First-principles data

PBE+D3(BJ) gives 1T'-TaTe2 (space group C2/m) a lattice constant a of 14.50 Å, a lattice constant b of 3.605 Å, a lattice constant c of 9.248 Å, a density of 9.572 g/cm³, a mean distance to the nearest neighbour of 2.739 Å and a β of the conventional cell of 110.1 °. Measurements on it find a = 14.76, b = 3.63, c = 9.32 Å (X-ray diffraction at room temperature, on the paper's own axes) and a density of 9.16 g/cm³ (monoclinic).
DFT (PBE) predicts that the indium gallium arsenide In6GaAs7 (space group R3m) (+1% biaxial strain in the (0001) plane) has a lattice constant a of 4.379 Å, a lattice constant c of 73.92 Å, a density of 5.207 g/cm³, a mean distance to the nearest neighbour of 2.649 Å, a shortest distance from As to its first shell of neighbours of 2.497 Å and a longest distance from As to its first shell of neighbours of 2.686 Å.
DFT (PBE) predicts that MgGeN2 (space group P3m1) (-1.6% uniaxial strain along [0001]) has a lattice constant a of 3.255 Å, a lattice constant c of 5.331 Å, a density of 4.242 g/cm³, a mean distance to the nearest neighbour of 1.895 Å and a mean transverse strain of 0.324 %. Experimentally, unstrained MgGeN2 (Pna21) has a density of 4.41 g/cm³ (X-ray density, X-ray powder diffraction).
r2SCAN meta-GGA predicts that the niobium oxide NbO2 (space group I41/amd) (-0.5% uniaxial strain along [110]) has a lattice constant a of 4.009 Å, a lattice constant c of 8.807 Å, a density of 5.861 g/cm³, a mean distance to the nearest neighbour of 2.005 Å, a shortest distance from O to its first shell of neighbours of 2.005 Å and a longest distance from O to its first shell of neighbours of 2.152 Å. When unstrained NbO2 (I41/a) is measured, the density is 5980 kg/m³.